- Y₈O₈STe₃ (P4/mmm, #123): HSE06@PBE theoretical band gap 1.73 eV
- SrPbTi₂O₆ (P4/mmm, #123), (001) in-plane biaxial strain of +1%: DFT (LDA) (remark: doubtful) hole mass (harmonic mean over directions) 1.595 m_e
- CdAs (Pbca, #61): PET-MAD-S 1.6 (machine-learned potential) formation energy -0.16 eV/atom
- fluorite-type lanthanum dihydride (Fm-3m, #225): DFT (r2SCAN) lowest optical phonon at the zone centre (negative if imaginary) 803.7 cm⁻¹
- 1T-PtSe2 (P-3m1), +2.4% uniaxial strain along [1-100], other dimensions held: PBE+D3(BJ) (remark: without LO-TO splitting) highest zone-center phonon frequency 213 cm-1
- ZrPdSi₂ (P4/mmm, #123): PET-OMat-S (machine-learned potential) elastic constant C44 43.68 GPa, Poisson's ratio (Hill average) 0.406
- WMo₃S₅Se₃ (Pm, #6): PBE+D3(BJ) (remark: without LO-TO splitting) highest zone-center phonon frequency 439 cm-1
- SrFe₂ZrO₆ (P4/mmm, #123): DFT (r2SCAN) density of states within about 0.2 eV of the Fermi level 0.354 states/eV per atom, spin polarisation near the Fermi level -48.82 %, largest spin moment on one atom 2.402 μB
- marcasite-type ruthenium diphosphide, at a pressure of 12 GPa: DFT-PBEsol lattice constant a 5.043 Å, lattice constant b 5.792 Å, lattice constant c 2.797 Å, density 6.626 g/cm³, mean distance to the nearest neighbour 2.234 Å, shortest distance from Ru to its first shell of neighbours 2.299 Å; vs observed: RuP2 (Pnnm): a = 5.117, b = 5.891, c = 2.871 Å (diffraction, on the paper's own axes); RuP2 (loellingite, Pnnm) at ambient pressure: density = 6.26 g/cm³ (298 K)
- silica (Ima2, #46), [100] axis strained uniaxially by +1%: non-SCC DFTB (tight binding) volume 16.7 Å³/atom; vs observed: unstrained SiO2 (P3221): volume = 13.03 Å³/atom (diffraction)
- GaAlO₃ (R32, #155): DFT-PBEsol hole mass (harmonic mean over directions) 1.510 m_e
- ReMn₃Zn₄ (P4/mmm, #123): DFT-PBEsol volume 13.2 Å³/atom